First-principles data

r2SCAN gives Cs4Cd6S9 in P1, no. 1 a volume of 30.1 Å³/atom.
r²SCAN+rVV10 predicts that Hg3In2As4Se12 in P-42c has a net magnetic moment of 0.00 μB/atom.
HSE06 gives layered lithium chromite in R-3m, no. 166 a calculated band gap of 4.99 eV.
r²SCAN+U+rVV10 predicts that Mn2Ti2F15 in C2 has a bulk modulus of 33 GPa.
r2SCAN gives Nb4Al2C3 in P63/mmc, no. 194 a density of 6.12 g/cm³, an energy above competing phases of 73 meV/atom, a cohesive energy of 6.75 eV/atom and a states at Fermi level of 0.18 per eV per atom.
r²SCAN+rVV10 gives LiSn2Te3 in Immm, no. 71 a formation energy of -0.48 eV/atom.
r2SCAN predicts that MnCo3NiAl5 in R3m, no. 160 has a volume of 12.1 Å³/atom.
HSE06 predicts that La6SnTe7 in P21 has a calculated least direct gap of 0.50 eV.
r²SCAN+rVV10 predicts that Sc2CuSi in P21/m has a net magnetic moment of 0.20 μB/atom.
RPBE predicts that ScAl19As20 in P-4, no. 81 has an adsorption energy of H by RPBE of 0.69 eV.
HSE06 gives Ga2P2HCl in P21/m, no. 11 a calculated band gap of 2.34 eV.
r²SCAN+rVV10 predicts that PbSn7Te8 in Pmmm, no. 47 has a volume of 32.0 Å³/atom.
r2SCAN predicts that MgZr3N4 in Pm-3m, no. 221 has a shear modulus of 176 GPa and a Young's modulus of 426 GPa.
Experimentally, Co2NbGa (Fm-3m) has a volume of 13.17 Å³/atom (diffraction). r2SCAN gives Heusler Co2NbGa a volume of 13.0 Å³/atom.
r2SCAN gives MgGaAl2 in P4/mmm, no. 123 a net magnetic moment of 0.00 μB/atom.
r2SCAN gives Ti5Ge4 in P41212, no. 92 a density of 6.11 g/cm³, an energy above competing phases of -19 meV/atom, a cohesive energy of 5.05 eV/atom and a states at Fermi level of 0.66 per eV per atom.
r2SCAN gives Mg3Pt3Au2B(20-3) surface in C2/m, no. 12 a surface energy of 1.07 J/m2.
PBEsol gives K2PbHgS4 in I-42m (compare: mixture) a volume in PBEsol of 25.47 Å³ per atom and a formation energy in PBEsol of -0.600 eV per atom.
r²SCAN+rVV10 predicts that SrLuMgGa2Se6F in P312, no. 149 has a density of 4.98 g/cm³, an energy above competing phases of 154 meV/atom and a cohesive energy of 4.24 eV/atom.
r²SCAN+rVV10 predicts that dicesium oxalate in P21/c, no. 14 has a shear modulus of 11 GPa and a Young's modulus of 28 GPa.
r2SCAN gives ScHfAu2 in Fm-3m, no. 225 a formation energy of -0.63 eV/atom.
r2SCAN predicts that Mn2Pt2Cu3(31-1) surface in C2/m, no. 12 (remark: on (31−1), next to Cu, Mn and Pt) has an energy of H2's fragments side by side in r2SCAN of -0.58 eV.
r2SCAN predicts that La4NiCd(100) surface in F-43m, no. 216 (treated as non-magnetic) has a surface energy of 0.88 J/m2.
r²SCAN+rVV10 predicts that CsGaO2 in I-42d, no. 122 (face: (0 0 1)) has a mean surface energy of the equilibrium shape of 0.95 J/m², a share of the equilibrium shape on its main form of face of 54 %, a flatness of the equilibrium shape of 1, an elongation of the equilibrium shape of 1.05, a sphericity of the equilibrium shape of 0.94 and a formation energy of a 5 nm particle of -1.919 eV per atom.